Calculated properties

B6N5P in R3, rhombohedral, under biaxial strain of -3.6% in the (0001) plane, other dimensions fixed by DFT-PBEsol → ⟨dNN⟩ 1.563 Å, distance from phosphorus to the closest atom in its first coordination shell 1.776 Å, longest P–X distance (X = first-shell neighbor) 1.804 Å
Al-Cu compound AlCu in Pm-3m, cubic, at 8 gigapascals by AM05 → calculated energy gap 0.00 eV; vs observed: AlCu (body-centered orthorhombic) at ambient pressure: band gap = 0 eV (metallic, no gap)
Sn4Ge2SeTe5 in P3m1, trigonal, (0001) plane strained biaxially by -1.5% by LAK → calculated smallest direct gap 0.566 eV
CaHfMoO6 (calcium hafnium molybdenum oxide) in P312, trigonal by MACE-MPA-0 (machine-learned potential) → B0 93 GPa
Hf-Au compound HfAu2 in I4/mmm, tetragonal by DFT-PBEsol → N(E) within ~0.2 eV of EF 0.479 states/eV per atom, average electron speed at the Fermi level 3.026 10⁵ m/s
Pd2TeSe3 in P21, monoclinic, under biaxial strain of +2.4% in the (010) plane, other dimensions fixed by MACE-MPA-0 (machine-learned potential) → strain energy Es 9.326 meV atom⁻¹, mean in-plane stress σ∥ (positive = tensile) 2.664 GPa
Ta3NbO10 (tantalum niobium oxide) in Amm2, orthorhombic, at 1.5 gigapascals by PET-MAD-S 1.6 (machine-learned potential) (remark: without LO-TO splitting) → highest-frequency Γ mode without LO–TO splitting 1010 1/cm
orthorhombic MgGeN2 in Pna21, +3% uniaxial strain along [010], other dimensions held by HSE06@PBE → calculated energy gap 3.80 eV; vs observed: MgGeN2 (Pna21): band gap = 4.28 eV (film, optical transmittance)
double perovskite Sr2AlSbO6, at 5 gigapascals by DFT-PBE → unit-cell parameter a 7.789 Å, mass density 5.904 g/cm^3, ⟨dNN⟩ 2.087 Å, distance from antimony to the closest atom in its first coordination shell 1.983 Å, longest Sb–X distance (X = first-shell neighbor) 1.983 Å, volume strain εV -2.988 %
Ni5Ga3 in Cmmm, +2% uniaxial strain along [100] by WC → atomic volume 11.6 Å^3/atom; vs observed: unstrained Ni5Ga3 (Cmmm): volume = 11.92 Å³/atom (diffraction)
CdPbSi2O7 in C2, monoclinic by DFT-PBE (remark: doubtful: it includes the strain energy of another functional's geometry) → enthalpy of formation -1.87 eV/atom
Sr2RuSnO6 (strontium ruthenium tin oxide) in P4/mmm, tetragonal, at 5 gigapascals by DFT-PBEsol (remark: doubtful) → atomic volume 12.3 Å^3/atom
BaSrTi2O6 (BST 50/50) in P4/mmm, tetragonal, (100) plane strained biaxially by +1.2% by rigid-ion Morse (force field) → strain energy Es 2.419 meV atom⁻¹, mean in-plane stress σ∥ (positive = tensile) 2.554 GPa
WSSe, freestanding sheet, -1% in-plane biaxial strain by DFT-HSE06 → calculated smallest direct gap 2.333 eV
BiS2 (bismuth disulfide) in C2/m, monoclinic, uniaxially strained by +1.6% along [100], zero transverse strain by DFT-PBEsol → average electron effective mass 0.36 m₀
B2NP in P-6m2, hexagonal by rSCAN (remark: doubtful: it includes the strain energy of another functional's geometry) → enthalpy of formation 0.12 eV/atom
Fe-Co-Pt compound Fe4Co3Pt in P4/mmm, tetragonal by PET-OMat-S (machine-learned potential) → enthalpy of formation -0.06 eV/atom
PbFCl-type CaFCl, (100) plane strained biaxially by +3.6% by PBE0@PBE → calculated energy gap 7.93 eV
SiGe in Imm2, orthorhombic by DFT-PBE → θD from elastic constants 391.1 K
MgHgF4 in Cmmm, -0.8% biaxial strain in the (100) plane by DFT-r2SCAN → calculated smallest direct gap 2.889 eV
monoclinic indium(II) selenide in C2/m, monoclinic, at 1.5 gigapascals by r²SCAN+rVV10 → calculated smallest direct gap 1.406 eV; vs observed: InSe (layered) at ambient pressure: smallest direct gap = 1.42 eV (optical)
Si3Ge2Sn in P3m1, +1.2% biaxial strain in the (0001) plane by PBEsol0 → calculated smallest direct gap 1.134 eV
TaTiSiGe in Pmm2, orthorhombic by DFT-PBE → N(E) within ~0.2 eV of EF 0.556 states/eV per atom, average electron speed at the Fermi level 4.963 10⁵ m/s
PbSnSSe in P4/mmm, tetragonal, -1% uniaxial strain parallel to [110] by PET-OMat-S (machine-learned potential) → atomic volume 27.3 Å^3/atom
Al3AsSb2 in P3m1, trigonal by DFT (LDA) → enthalpy of formation -0.27 eV/atom
NaIF2 in R-3m, rhombohedral by PBEsol+D3(BJ) → enthalpy of formation -1.79 eV/atom
Pd-Au compound PdAu in R-3m, rhombohedral, (0001) plane strained biaxially by +0.5% by DFT-PBEsol (remark: doubtful) → N(E) within ~0.2 eV of EF 0.662 states/eV per atom
Pb2SnTiS6 (lead tin titanium sulfide) in Amm2, orthorhombic by DFT-PBEsol → average electron effective mass 1.12 m₀
WMo3SeTe7 in P3m1, trigonal, (0001) plane strained biaxially by +0.75% by rev-vdW-DF2 → average electron effective mass 0.46 m₀
VPtSSe3 in P3m1 by PBE+D3(BJ) → unit-cell parameter a 3.557 Å, unit-cell edge length c 10.54 Å, mass density 7.403 g/cm^3, ⟨dNN⟩ 2.473 Å, distance from platinum to the closest atom in its first coordination shell 2.401 Å, longest Pt–X distance (X = first-shell neighbor) 2.479 Å
InGa3O6 (indium gallium oxide) in Cm, monoclinic, -2% uniaxial strain parallel to [100] by vdW-DF2 → strain energy Es 1.875 meV atom⁻¹, stress along the uniaxial loading direction (positive for tension) -2.178 GPa
potassium trifluoromagnesate fluoroperovskite by GW (G0W0 from LDA) → calculated energy gap 11.29 eV